* tetragonal IrPd3Cu4 intermetallic in P4/mmm, #123: MACE-MPA-0 (machine-learned potential) (remark: without LO-TO splitting) highest zone-center phonon frequency 210 cm-1
* triclinic InAu2Bi intermetallic in P1, #1: HSE06 (remark: doubtful: it relaxed to a cell whose proportions differ from the given one's by over 8%) calculated band gap 0.00 eV
* orthorhombic ZrPd3Au2 intermetallic in Cmmm, #65, (001) biaxial strain, ε = +2%: EAM (force field) energy relative to the unstrained cell 1.587 meV/atom, mean in-plane stress, positive in tension 0.679 GPa
* trigonal MgScTa intermetallic in P3m1, #156: PBEsol+SOC volume 20.4 Å³/atom
* tetragonal MgZnGeS4 in I-4, #82: DD-r2SCANH calculated smallest direct gap 4.184 eV
* hexagonal niobium titanium ruthenium carbide (NbTiRuC) in P-6m2, #187: HSE06 volume 13.0 Å³/atom
* orthorhombic TaW intermetallic in Pmm2, #25: EAM (force field) volume 17.4 Å³/atom
* Zn2SCl2 in P-3m1: PBEsol+D3 (remark: without LO-TO splitting) highest zone-center phonon frequency 296 cm-1
* triclinic barium platinum sulfide (BaPtS6) in P-1, #2: PBEsol shear modulus (Hill average) 10.34 GPa, Young's modulus (Hill average) 26.74 GPa, Poisson's ratio (Hill average) 0.293, longitudinal speed of sound in a polycrystal 3.038 km/s, transverse speed of sound in a polycrystal 1.643 km/s
* trigonal CdZn3S2Se2 in P3m1, #156: r²SCAN hole mass (harmonic mean over directions) 0.363 m_e
* BaMg2Bi2O8 in R-3: PBEsol volume 14.5 Å³/atom
* TaPt2SSe5 in P3m1, +1.6% biaxial strain in the (0001) plane, other dimensions held: r2SCAN+D3(BJ) mean distance to the nearest neighbour 2.527 Å, shortest distance from Se to its first shell of neighbours 2.494 Å, longest distance from Se to its first shell of neighbours 2.630 Å
* Cu3AsS4 in Pmn21, +1% biaxial strain in the (100) plane: r²SCAN volume 18.3 Å³/atom; vs experiment: unstrained Cu3AsS4 (Pmn21): volume = 18.46 Å³/atom (diffraction)
* IrAgCu2Al4 in P3m1: HSE06 volume 15.1 Å³/atom
* monoclinic magnesium mercury zinc sulfide (MgHg2Zn3S6) in Cm, #8: r2SCAN+rVV10 hole mass (harmonic mean over directions) 0.450 m_e
* orthorhombic barium titanium oxide (Ba3Ti2O7) in Fmm2, #42, at 5 GPa: PBEsol static dielectric constant 303.2
* tetragonal sodium bismuth fluoride (NaBiF4) in P4/mmm, #123: LDA volume 13.6 Å³/atom
* monoclinic indium gallium selenide (InGaSe2) in Cc, #9: r²SCAN mean distance from Ga to its 4 nearest neighbours 2.421 Å
* Ag2CdO4 in I41/a: PBEsol elastic constant C33 203.9 GPa, elastic constant C44 43.67 GPa, Poisson's ratio (Hill average) 0.338, longitudinal speed of sound in a polycrystal 4.831 km/s, transverse speed of sound in a polycrystal 2.390 km/s, elastic Debye temperature 346.6 K
* InB4NP4 in R3m: r2SCAN+SOC calculated band gap 0.66 eV
* rhombohedral BaCuInSn intermetallic in R3m, #160: r²SCAN phonon-limited resistivity at 300 K 40.3 μΩ cm
* CaRu2GeAs in I4mm: PET-OMat-S (machine-learned potential) lowest optical phonon at the zone centre (negative if imaginary) 132.7 cm⁻¹
* Rb3LuCl6 in R-3: r2SCAN+D3(BJ)-ATM mean electron effective mass 0.48 m_e
* monoclinic Ti4CO in P2/m, #10: PBEsol density 4.938 g/cm³, mean distance to the nearest neighbour 2.092 Å, lattice constant a 4.778 Å, lattice constant b 2.974 Å, lattice constant c 5.196 Å, β of the conventional cell 91.70 °
* tetragonal cadmium arsenide (CdAs2) in I4122, #98, at 4.5 GPa: AM05 volume 22.8 Å³/atom
* tetragonal TiSi3C4 in P-4m2, #115: GFN1-xTB (tight binding) hole mass (harmonic mean over directions) 1.222 m_e, shear modulus (Hill average) 85.63 GPa, Young's modulus (Hill average) 222.5 GPa, elastic constant C11 362.7 GPa, elastic constant C12 75.38 GPa
* CsLaS2 in P63/mmc: PBEsol+SOC mean electron effective mass 0.59 m_e
* monoclinic BiSb3O8 in C2, #5: r²SCAN formation energy -1.51 eV/atom
* rhombohedral potassium rhodium selenide (KRhSe2) in R-3m, #166: RPA@r2SCAN formation energy -0.84 eV/atom
* tetragonal lead aluminum niobium oxide (Pb2AlNbO6) in P4/mmm, #123: r2SCAN+rVV10 calculated smallest direct gap 1.150 eV
* TiPdRhGa in I-4m2: LDA calculated band gap 0.00 eV
* tetragonal tungsten titanium silicide (WTiSi2) in P4mm, #99, fixed WMoSi2 cell: HSE06 calculated band gap 0.00 eV